Calculated properties

Calculations on SnCu2Pd2 in C2/m (under biaxial strain of +3% in the (001) plane, other dimensions fixed) with WC+SOC yield a calculated bandgap of 0.00 eV.

With r2SCAN, we obtain for YGaO3 in Imma a calculated bandgap of 4.59 eV.

With evGW0@r2SCAN, we obtain for C8H2Cl4O4 in C2/m a calculated bandgap of 6.40 eV.

Calculations on GaZnV in P6_3/mmc (P = 1.5 GPa) with PBEsol+DMFT yield a calculated bandgap of 0.00 eV.

Calculations on AlAg2 in Cmcm with r2SCAN+SOC yield a calculated bandgap of 0.00 eV.

Calculations on B1 cadmium(II) oxide (-0.8% equibiaxial strain in (001)) with HSE06 (remark: doubtful) yield a calculated bandgap of 0.85 eV. Experimentally, unstrained CdO (Fm-3m) has an optical gap of 2.1 eV (mostly optical values, may exceed electronic gap).

Calculations on Cu2CdHfSe4 in P1 with HSE06 yield a calculated bandgap of 0.87 eV.

Calculations on Ga2Fe2S5 in P-3m1 with rVV10 (remark: not the ground state) yield a calculated bandgap of 0.00 eV.

With MS-B86bl, we obtain for Ga2IBr in C2/m (-0.8% biaxial strain in the (001) plane) a calculated bandgap of 0.83 eV.

With HSE06, we obtain for SnHg2SiP4 in I-4 (at the lattice parameters of Hg2GeSiP4) a calculated bandgap of 1.67 eV.

Calculations on Sr3BaO3 in R3m with TASK yield a calculated bandgap of 1.37 eV.

Calculations on VNiO4 in Imma (-1.2% equibiaxial strain in (001)) with HSE06 yield a calculated bandgap of 1.86 eV.

Calculations on Ta2AgNaN4 in C2 (C2 atomic arrangement) with HSE06 yield a calculated bandgap of 2.79 eV.

With HSE06, we obtain for PbPdBr6 in R-3m (at the lattice parameters of PdPbCl6) a calculated bandgap of 0.33 eV.

Calculations on PbCaSrBaSe4 in P1 with B1WC yield a calculated bandgap of 2.88 eV.

Calculations on In3Sc2YN6 in Cm with r2SCAN yield a calculated bandgap of 1.59 eV.

Calculations on Np2Se5 in P4_2/nmc with HSE06 yield a calculated bandgap of 0.00 eV.

With HSE06, we obtain for Ga5P3As2 in C2 (under +2.25% shear between [010] and [001]) a calculated bandgap of 1.94 eV. Measurements on unstrained GaAs0.4P0.6 (alloy, F-43m) find a band gap of 2.1 eV (300 K).

With LC-ωPBE, we obtain for Sr3AsClBr2 in P4/mmm (-1% equibiaxial strain in (001)) a calculated bandgap of 7.06 eV.

Calculations on CoCu2I4 in Fmm2 (+2.25% equibiaxial strain in (001)) with r2SCAN yield a calculated bandgap of 0.93 eV.

With PBE0, we obtain for Ga4BaO7 in Pmn2_1 a calculated bandgap of 5.26 eV.

Calculations on NiPt2IrMo4 in Amm2 with LDA yield a calculated bandgap of 0.00 eV.

With r2SCAN+SOC, we obtain for YScTi2V2Ir4 in C222 a calculated bandgap of 0.00 eV.

Calculations on ZnMgO2 in I4_1/amd (at the lattice parameters of CdZnO2) with PBEsol yield a calculated bandgap of 1.17 eV. Experiment gives ZnMgO2 (alloy, P63mc) a band gap of 4.5 eV (film).